Computed values

At the PET-MAD-S 1.6 (machine-learned potential) level, rhombohedral Zn4CdS3Se2 (R3m) shows a V/N of 18 Å³ per atom.
At the PBEsol level, Sr3Ta2HfO9 (P-3m1) shows an elastic stiffness coefficient c33 of 264.2 GPa, an elastic stiffness coefficient c44 of 121.0 GPa, a VRH Poisson's ratio of 0.306, a longitudinal wave speed c_L in a polycrystal of 6.164 km s⁻¹, a transverse wave speed c_T in a polycrystalline solid of 3.260 km s⁻¹ and a Debye temperature Θ_D from the average sound velocity of 458.5 K.
According to LDA, orthorhombic MgHg3Se3Te (Pmm2) has a power reflection coefficient at 589 nm of 46.42 %, a refractive index n (λ = 589 nm) of 3.972, a k (589 nm) of 2.222, a refractive index n (λ = 193 nm) of 1.180 and a k (193 nm) of 1.537.
At the HSE06 level, CuInSe2 (R-3m) (+3% biaxial strain in the (0001) plane, other dimensions held) shows a N(E) within ~0.2 eV of E_F of 0.229 states/eV per atom, a Fermi-surface average of v_F of 3.536 10⁵ m/s, an E(ε) − E(0) of 17.91 meV atom⁻¹ and a mean in-plane stress σ_∥ (positive = tensile) of 4.407 GPa.
At the r2SCAN level, TiTaRu2Al4 (P4mm) shows an enthalpy of formation of -0.4 eV per atom.
At the HSE06 level, tetragonal BaPd2Sb2 (I4/mmm) shows a N(E) within ~0.2 eV of E_F of 0.333 states/eV per atom.
According to r2SCAN+rVV10, monoclinic GaSb3S3Te3 (Pm) has a power reflection coefficient at 589 nm of 53.96 %, a refractive index n (λ = 589 nm) of 4.634, a k (589 nm) of 2.919, a refractive index n (λ = 193 nm) of 1.194 and a k (193 nm) of 1.728.
At the PET-OMat-S (machine-learned potential) level, tetragonal CaTiMnP2 (I-4m2) (remark: doubtful: it relaxed to a cell whose proportions differ from the given one's by over 8%) shows an elastic stiffness coefficient c44 of 37.73 GPa, a VRH Poisson's ratio of 0.252, a longitudinal wave speed c_L in a polycrystal of 5.310 km s⁻¹, a transverse wave speed c_T in a polycrystalline solid of 3.056 km s⁻¹ and a Debye temperature Θ_D from the average sound velocity of 388.9 K.
According to WC, monoclinic TaMo2S4 (C2/m) (on the lattice of VMo2S4) has a N(E) within ~0.2 eV of E_F of 0.544 states/eV per atom.
According to HSE06, Hf2InP (P63/mmc) (+1.5% biaxial strain in the (0001) plane) has a computed VBM–CBM gap of 0.0 eV.
According to HSE06+D3, monoclinic C8H8N4O2 (P2_1/c) (at 1.5 GPa) has a unit-cell edge length a of 6.499 angstrom, a lattice parameter b of 3.794 angstrom, a c lattice constant of 14.99 angstrom, a crystallographic density D_x of 1.760 g/cm^3, a mean NN distance of 1.134 angstrom and a minimum first-shell distance around H of 1.007 angstrom.
At the r2SCAN level, hexagonal Y3PdNiCuSi3 (P-6) (-1.2% biaxial strain in the (0001) plane) shows a N(E) within ~0.2 eV of E_F of 0.296 states/eV per atom, an E(ε) − E(0) of 2.330 meV atom⁻¹ and a mean in-plane stress σ_∥ (positive = tensile) of -1.863 GPa.
According to optB88-vdW, monoclinic SnWSSe3 (Pm) (remark: doubtful: it includes the strain energy of another functional's geometry) has an enthalpy of formation of -0.4 eV per atom.
According to HSE06, tetragonal CrMg2AuN (P4/mmm) (remark: not the ground state) has a computed VBM–CBM gap of 0.0 eV.
According to SevenNet-l3i5 (machine-learned potential), tetragonal Cu4Rh (I4/m) has an elastic stiffness coefficient c44 of 69.30 GPa, a VRH Poisson's ratio of 0.385, a longitudinal wave speed c_L in a polycrystal of 4.863 km s⁻¹, a transverse wave speed c_T in a polycrystalline solid of 2.107 km s⁻¹ and a Debye temperature Θ_D from the average sound velocity of 305.8 K.
According to PBEsol, monoclinic Pd7Sn3 (C2/m) has an enthalpy of formation of -0.5 eV per atom.
According to SevenNet-l3i5 (machine-learned potential), HfZrNi4 (F-43m) (remark: without LO-TO splitting) has a highest optical phonon frequency at Γ of 325 1/cm.
According to N12, monoclinic Ti5Cr3C2N2 (C2) (remark: doubtful: it includes the strain energy of another functional's geometry) has an enthalpy of formation of -0.6 eV per atom.
At the MACE-MPA-0 (machine-learned potential) level, Lu2Si2Se7 (C2/m) shows a G_VRH of 19.95 GPa, a Hill-averaged Young's modulus of 52.23 GPa, a VRH Poisson's ratio of 0.309, a longitudinal wave speed c_L in a polycrystal of 3.769 km s⁻¹, a transverse wave speed c_T in a polycrystalline solid of 1.980 km s⁻¹ and a Debye temperature Θ_D from the average sound velocity of 215.9 K.
According to HSE06, orthorhombic ZrCuAl (Imma) has an enthalpy of formation of -0.4 eV per atom.
At the r2SCAN+D3(BJ) level, triclinic C8H12N4 (P-1) shows a V/N of 9 Å³ per atom. When it is measured, the volume is 9.86 Å³/atom (183 K, diffraction).
At the r2SCAN level, monoclinic In3GaAl2N6 (Cm) shows a crystallographic density D_x of 5.892 g/cm^3, a mean NN distance of 1.963 angstrom, a unit-cell edge length a of 11.59 angstrom, a lattice parameter b of 6.618 angstrom, a c lattice constant of 9.959 angstrom and an angle β between the conventional lattice vectors a and c of 125.4 degrees.
At the HSE06 level, monoclinic AlB3N3As (Pm) shows a N(E) within ~0.2 eV of E_F of 0.101 states/eV per atom.
At the LDA level, cubic Na3SbO4 (P-43n) shows a harmonic mean of the directional hole effective masses of 3.094 m_e.